{"formula": "MgSn", "sg": "P4/mmm", "xc": "Eliashberg theory (on r2SCAN's linear response, with PBEsol's spin-orbit correction)", "Sommerfeld coefficient γ in r2SCAN, with any correction for spin-orbit coupling [mJ/(mol K²)]": 3.39, "superconducting temperature by anisotropic Eliashberg theory in r2SCAN, with any correction for spin-orbit coupling [K]": 4.4, "electron-phonon coupling λ in r2SCAN, with any correction for spin-orbit coupling": 0.90, "superconducting temperature by isotropic Eliashberg theory in r2SCAN, with any correction for spin-orbit coupling [K]": 4.2, "spread of the superconducting gap over the Fermi surface in r2SCAN, with any correction for spin-orbit coupling [%]": 41, "London penetration depth without defects in r2SCAN, with any correction for spin-orbit coupling [nm]": 28}
{"formula": "monoclinic Pt8Si2B", "sg": "C2/m, no. 12", "xc": "r²SCAN", "density [g/cm³]": 16.23, "energy above competing phases [meV/atom]": 60, "cohesive energy [eV/atom]": 6.01, "states at Fermi level [per eV per atom]": 0.33}
{"formula": "cubic MgLu2S4", "sg": "Fd-3m, no. 227", "xc": "r²SCAN", "computed band gap [eV]": 2.33}
{"formula": "ilmenite sodium bismuthate", "sg": "R-3, no. 148", "xc": "strained cells' stresses (r2SCAN)", "longitudinal modulus, as AMSET was given it [GPa]": 110}
{"formula": "cubic hafnium dodecaboride", "sg": "Fm-3m, no. 225", "xc": "the bands' velocities (r2SCAN, with PBEsol's spin-orbit correction)", "plasma energy in r2SCAN, with any correction for spin-orbit coupling [eV]": 6.73}
{"formula": "pentlandite nonacobalt octasulfide", "xc": "r²SCAN", "energy of formation [eV per atom]": -0.43, "experiment": "formation enthalpy = -197 kcal/mol (298 K)"}
{"formula": "double perovskite InCa2SbO6", "xc": "DD-r2SCANH with spin-orbit coupling", "computed band gap [eV]": 5.32, "experiment": "band gap = 4.5 eV (powder, diffuse reflectance)"}
{"formula": "tetragonal BiTi2", "sg": "I4/mmm, no. 139", "case": "(001) slab", "xc": "r²SCAN", "work function [eV]": 3.67}